formula & symmetry & system & method & remark & effective mass of electrons [m_e] & lab value \\
\hline
TaK₂SbO₆ & No. 123 & - & PBEsol & - & 0.24 & - \\
Ga4Ge & R-3m & - & r²SCAN & doubtful: the gap is so narrow that the bands may be inverted & 0.19 & - \\
Pb₄S₂TeSe & No. 6 & - & rVV10 & - & 0.26 & - \\
tetragonal TiSrO₃ & No. 140 & ε_biax = -3% in the (001) plane & AM05+U & - & 0.74 & unstrained TiSrO3 (I4/mcm): electron mass 1.5 m_e (single crystal, quantum oscillations) \\